Calculated properties

According to DFT (LDA), the (111) surface plane of face-centered cubic ruthenium metal (t_film = 17.6 Å) has an electronic density of states near the Fermi level (within about 0.2 eV) of 1.234 states/eV per atom. According to HSE03, a film with its surfaces parallel to the (110) planes of ZnCdO2 (~9 Å thick ({100} of the parent cubic lattice), outermost Cd replaced by Mn) has a net spin moment of 0.62 μB per atom. At the PET-OMat-S (machine-learned potential) level, Nb5CN4 (space group I4/m) shows a compression modulus of 284 GPa. At the HSE06@PBE level, monoclinic CdZnSSe (space group Cm, monoclinic) shows a calculated widest band gap in the vicinity of the Fermi level of 1.981 eV and a calculated gap between the highest occupied and lowest unoccupied levels of 1.981 eV. When Cd0.5Zn0.5S0.5Se0.5 (wurtzite, P63mc) is measured, the band gap is 2.43 eV (film, 300 K, optical transmission). According to HSE03, monoclinic SnGe5N8 (space group Pm, monoclinic) has a calculated widest band gap in the vicinity of the Fermi level of 2.773 eV and a calculated gap between the highest occupied and lowest unoccupied levels of 2.773 eV. According to DFT (LDA), the (010) surface plane of monoclinic BeZnSTe (space group Cm, monoclinic) (t_film = 9.7 Å) has an EA of 3.68 eV. At the PET-MAD-S 1.6 (machine-learned potential) level, the (110) surface plane of tetragonal Ti2VC2N (space group I4mm, tetragonal) (t_film = 8.4 Å) shows a surface energy per unit area of 1.54 J/m2. According to HSEsol, MoVS4 (space group P-6m2) has a highest spin moment of any atom of 0.972 μB. According to WC, tetragonal HfScN2 (space group P4/mmm, tetragonal) (remark: doubtful: it includes the strain energy of another functional's geometry) has an E_mix (ref. HfN and ScN, both Fm-3m) of -86.74 meV per atom. According to DFT-r2SCAN, the point defect S(C) (site 1 of 3) in trigonal Zr3C2N (space group P-31m, trigonal) (substituted fraction x = 1/12) has an electronic density of states near the Fermi level (within about 0.4 eV) of 0.314 states/eV per atom. According to DFT-PBEsol, the (11-20) surface of Ga2AlN3 (space group P3m1) (4.7 Å film) has a calculated Eg of 1.37 eV. Experimentally, Ga2AlN3 (alloy, P63mc) has a band gap of 4.09 eV (film, photoluminescence peak). According to DFT-PBE, the (110) surface plane of tetragonal In2AgSn (space group P4/mmm, tetragonal) (t_film = 7.0 Å) has a workfunction of 4.01 eV. According to r2SCAN+D3(BJ)-ATM+SOC, YInSc8Ga2N12 (space group C2/m) (remark: doubtful: it includes the strain energy of another functional's geometry) has a ΔHf of -1.64 eV/atom. According to DFT (LDA), the point defect V(In)^{0} (next to 1 Ga and 3 S) in rhombohedral In3GaSe2S2 (space group R3m, rhombohedral) (vs. pure elements, 32 atoms/cell) (remark: doubtful: it includes the strain energy of another functional's geometry) has an energy of formation of 3.47 eV. At the revPBE level, tetragonal HfZrC2 (space group P4/mmm, tetragonal) (remark: doubtful: it includes the strain energy of another functional's geometry) shows a ΔHf of -0.95 eV/atom. At the HSE06@PBE level, a film with its surfaces parallel to the (0001) planes of GaAlO3 (approx. thickness 9 Å, Bi instead of the outermost Ga) shows an EA of 0.94 eV.